We ran mBEEF on the (001) surface plane of KLiCu2Cl4 (potassium lithium copper chloride) (I222) (d_slab = 16.0 Å) (remark: doubtful: it includes the strain energy of another functional's geometry) and found that its surface energy is 0.13 J/m2.
When HfZr2TiS6O2 (C2) is calculated with HSE06 hybrid DFT, the volume is 22.2 Å³/atom.
We ran SCAN on YMn4Si2 (yttrium manganese silicide) (Cmmm) and found that its density of states within about 0.4 eV of the Fermi level is 0.618 states/eV per atom.
When the (010) surface plane of calcium metaniobate (C2/m) (d_slab = 3.8 Å) is calculated with r2SCAN+D3(BJ)-ATM, the computed band gap is 3.84 eV.
When neutral Vac_Cu (next to 1 Cu and 11 Pd) in intermetallic Pd13Cu3 (Amm2) (Pd-rich environment, 32 atoms per supercell) is calculated with r2SCAN meta-GGA, the defect formation energy is 1.25 eV.
When In_Hg (site 1 of 3) in CdHgTe2 (cadmium mercury telluride) (Pm) (1 out of 6) is calculated with r2SCAN meta-GGA, the lattice constant a is 8.088 Å, the lattice constant b is 4.685 Å, the lattice constant c is 11.37 Å, the mean distance from the doped site to its 4 nearest neighbours is 2.880 Å and the change in volume per atom is 1.488 %.
In experiments on ZrCuSiP (P4/nmm), a = 3.567, c = 9.446 Å. When ZrCuSiP (P4/nmm) is calculated with r2SCAN meta-GGA, the lattice constant a is 3.577 Å, the lattice constant c is 9.512 Å, the density is 5.834 g/cm³, the mean distance to the nearest neighbour is 2.513 Å and the shortest distance between two atoms is 2.406 Å.
We ran HSE06 hybrid DFT on the (100) surface plane of PbTi2O5 (lead titanium oxide) (Pmmn) (d_slab = 3.7 Å) and found that its electron affinity is 2.25 eV.
We ran WC on Pd_Pt in intermetallic Mo5RuPtAl (Pmm2) (1 out of 4) (remark: doubtful: it includes the strain energy of another functional's geometry) and found that its substitution energy is 0.72 eV.
We ran r2SCAN meta-GGA on the (0001) surface plane of Sc6Sn2O (scandium tin oxide) (P-3m1) (d_slab = 5.1 Å) and found that its work function is 3.79 eV.
When Zr_Nb (site 2 of 2) in intermetallic TaNb5Ir2 (P-4m2) (1 out of 20) is calculated with r2SCAN meta-GGA, the lattice constant a is 5.150 Å, the lattice constant c is 5.174 Å, the mean distance from the doped site to its 14 nearest neighbours is 3.019 Å and the change in volume per atom is 0.585 %.
When the (11-20) surface of CsCO3 (R-3c) (5.9 Å film) is calculated with r2SCAN+D3(BJ), the surface energy is 0.20 J/m2.